With r2SCAN+SOC, we obtain for Al9 Nb2 Ti1 (Fmmm) a volume per atom of 15.7 Å^3/atom.
With AM05, we obtain for lanthanum oxybromide (LaOBr) (P4/nmm) a theoretical direct band gap of 3.703 eV. In experiments on it, the band gap is 5.35 eV (powder, diffuse reflectance).